PBEsol predicts that CoNi$_7$ (Fm$\bar{3}$m, No. 225) (biaxial ε$_∥$ = -1%, (001) plane) has a net magnetization of 0.74 μB/atom.
vdW-DF3-opt2 gives PtS$_2$ (P2$_1$/c, No. 14) a calculated E$_{gap}$ of 1.31 eV. Measurements on PtS2 (P-3m1) find a band gap of 0.7 eV (powder, quoted from Hulliger).